Computed values

At the PBEsol level, TaW$_2$Ge$_6$ (tantalum tungsten germanide) in C222 (remark: without LO-TO splitting) shows a highest phonon wavenumber at q = 0 (without LO–TO splitting) of 260 cm-1.
According to MACE-MPA-0 (machine-learned potential), Ru$_2$AlNi intermetallic in Pmm2 (remark: without LO-TO splitting) has a highest phonon wavenumber at q = 0 (without LO–TO splitting) of 294 cm-1.
According to BEEF-vdW, Na$_2$BaS$_2$ (sodium barium sulfide) in I4/mmm (remark: without LO-TO splitting) has a highest phonon wavenumber at q = 0 (without LO–TO splitting) of 252 cm-1.
According to PBEsol, ZrRuRhGa intermetallic in F$\bar{4}$3m (+2.25% shear strain between [110] and [001]) (remark: without LO-TO splitting) has a highest phonon wavenumber at q = 0 (without LO–TO splitting) of 219 cm-1.
According to PBEsol, SrCaPb2TeS3 in Pm (on the lattice of SrCaSn2TeS3) (remark: without LO-TO splitting) has a highest phonon wavenumber at q = 0 (without LO–TO splitting) of 229 cm-1.
According to PET-OMAD-S (machine-learned potential), Y$_2$ZnAl$_3$ intermetallic in P3m1 (remark: without LO-TO splitting) has a highest phonon wavenumber at q = 0 (without LO–TO splitting) of 360 cm-1.
According to rigid-ion Morse (force field), ZnO (zinc oxide) in R3m (remark: without LO-TO splitting) has a highest phonon wavenumber at q = 0 (without LO–TO splitting) of 670 cm-1. In experiments on ZnO (P63mc), the highest zone-centre phonon is 552 cm⁻¹ (the silent B1 mode, at 10 K, by inelastic neutron scattering, on a single crystal).
According to PBEsol, rutile NbO$_2$ in P4$_2$/mnm (on the lattice of MoO2) (remark: without LO-TO splitting) has a highest phonon wavenumber at q = 0 (without LO–TO splitting) of 680 cm-1.